First-principles data

rhombohedral perovskite lanthanum chromium oxide, biaxially strained by -3% in the (10-10) plane by PBEsol (remark: doubtful) → conduction-band effective mass 0.83 m_0
InCd₂SbO₆ (R3, no. 146), ε_[0001] = +0.75%, uniaxial by PBEsol → conduction-band effective mass 0.15 m_0
Zn₂SrBaCl₈ (I-4, no. 82) by PET-OMat-S (machine-learned potential) → shear modulus (VRH average) 11.29 GPa, VRH Young's modulus 30.06 GPa, elastic stiffness coefficient c11 46.94 GPa, elastic stiffness coefficient c12 24.22 GPa, elastic stiffness coefficient c13 21.70 GPa, elastic stiffness coefficient c33 39.28 GPa
La8Pt2Se2TeS3 (C2/m), -2.25% biaxial strain in the (100) plane, other dimensions held by HSE06 → density of states within about 0.4 eV of the Fermi energy 0.455 states/eV per atom, energy relative to the unstrained structure 18.07 meV per atom, mean in-plane stress σ∥ (positive = tensile) -4.973 GPa
CuBaTeO₆ (P-31m, no. 162) by MACE-MPA-0 (machine-learned potential) → V/N 16 A^3/atom
Na2HgMnCl6 (R3), spins alternating (0001) planes by r2SCAN → max. atomic spin moment ms 4.506 μB, ΔE vs. FM start -7.43 meV per Mn atom
Cd₂Au (Immm, no. 71) by r2SCAN → V/N 20 A^3/atom
wurtzite gallium(III) phosphide by LMBJ → calculated energy band gap 2.2 eV [experiment: GaP (P63mc): band gap = 2.19 eV (nanostructure, film, 10 K, photoluminescence excitation)]
PdIr₃Mn (Imm2, no. 44), lattice parameters set to MnCo₃Pd values by HSE06 (remark: doubtful: it relaxed to a cell whose proportions differ from the given one's by over 8%) → density of states within about 0.2 eV of the Fermi energy 0.819 states/eV per atom
InBSb2 (P3m1) by PET-OMat-S (machine-learned potential) → softest optical mode frequency at q = 0 (negative if unstable) 10.49 1/cm
AlIrCoTi (P4₂22, no. 93) by PBEsol+SOC → density of states within about 0.4 eV of the Fermi energy 0.578 states/eV per atom, max. atomic spin moment ms 0.936 μB, highest atom-resolved orbital moment mL in absolute value 0.018 μB
Rh₂Ta (C2/m, no. 12) by r2SCAN → d_min(Rh–any atom) 2.669 angstrom
Ag₂RaSiTe₄ (I222, no. 23) by r2SCAN → volumetric mass density 6.004 g/cc, nearest-neighbor distance averaged over all atoms 2.721 angstrom, a-axis length 7.423 angstrom, unit-cell parameter b 8.093 angstrom, unit cell dimension c 9.027 angstrom, ⟨dNN⟩ (Te site, 2-fold coordination) 2.620 angstrom
α-lead monoxide by r2SCAN+rVV10 → a-axis length 3.978 angstrom, unit cell dimension c 5.012 angstrom, volumetric mass density 9.345 g/cc, nearest-neighbor distance averaged over all atoms 2.315 angstrom, shortest O–neighbor distance in the first coordination shell 2.315 angstrom, longest O–X distance (X = first-shell neighbor) 2.315 angstrom [experiment: a = 3.98, c = 5.023 Å (α-PbO litharge, tetragonal), density = 9.14 g/cm³ (litharge, printed as specific gravity)]
PtPdSi₂ (P4mm, no. 99), ε_[100] = +1%, uniaxial by PET-OMat-S (machine-learned potential) → V/N 15 A^3/atom
NbTa₂HfC₃ (R3m, no. 160) by r2SCAN → ΔHf -0.7 eV atom⁻¹